{"formula": "wurtzite GaAs", "sg": "P63mc", "xc": "MACE-MPA-0 (machine-learned potential)", "volume [Å³/atom]": 24, "experimental value": "GaAs (F-43m): volume = 22.59 Å³/atom (diffraction)"}
{"formula": "Mn₂PtNi₃", "sg": "No. 123", "xc": "LDA", "DOS within ~0.4 eV of E_F [states/eV per atom]": 1.204, "spin polarization near E_F [%]": 18.39, "maximum site-projected spin moment [μ_B]": 3.102}
{"formula": "SrGeO₃", "sg": "No. 221", "xc": "PBEsol", "power reflection coefficient at 589 nm [%]": 14.20, "refractive index at a wavelength of 589 nm": 2.179, "imaginary refractive index (589 nm)": 0.229, "refractive index at a wavelength of 193 nm": 2.488, "imaginary refractive index (193 nm)": 0.562}
{"formula": "LuNi₂Sb", "sg": "No. 194", "xc": "MS-PBEl", "calculated bandgap energy [eV]": 0.0}
{"formula": "Zr₆SnPb", "sg": "No. 187", "case": "SL with (m, n) = (1, 1)", "xc": "PBEsol", "ΔE_f [eV/atom]": -0.3}
{"formula": "ZrTiTe₂", "sg": "No. 187", "case": "SL with (m, n) = (1, 1)", "xc": "PBEsol", "DOS within ~0.4 eV of E_F [states/eV per atom]": 0.385}
{"formula": "Mg₃Cd₃SeSTe₄", "sg": "No. 8", "case": "SL with (m, n) = (1, 1)", "xc": "HSE06", "ΔE_f [eV/atom]": -0.9}
{"formula": "Cr₂Ru₃Rh₃Zn₄", "sg": "No. 47", "case": "SL with (m, n) = (1, 1)", "xc": "r²SCAN", "magnetic moment [Bohr magnetons per atom]": 0.4}
{"formula": "BaCaZn₂Bi₂H₂", "sg": "No. 6", "case": "SL with (m, n) = (1, 1)", "xc": "PET-OMAD-S+D3(BJ) (machine-learned potential)", "G_Hill [GPa]": 24.01, "isotropic Young's modulus in the Voigt–Reuss–Hill (VRH) scheme [GPa]": 61.55, "VRH Poisson's ratio": 0.282, "longitudinal sound velocity v_l (polycrystalline) [km s⁻¹]": 3.295, "v_t (polycrystal) [km s⁻¹]": 1.816, "Debye characteristic temperature from elastic data [K]": 219.2}
{"formula": "RuBC", "sg": "Pmm2", "case": "1 + 1 superlattice", "xc": "revTPSS", "DOS within ~0.4 eV of E_F [states/eV per atom]": 0.667}
{"formula": "Sc₂AsS", "sg": "No. 166", "xc": "vdW-DF2", "remark": "doubtful: it includes the strain energy of another functional's geometry", "ΔE_f [eV/atom]": -1.7}
{"formula": "SrPt₂Ge", "sg": "No. 166", "xc": "TPSS", "remark": "doubtful: it includes the strain energy of another functional's geometry", "ΔE_f [eV/atom]": -0.7}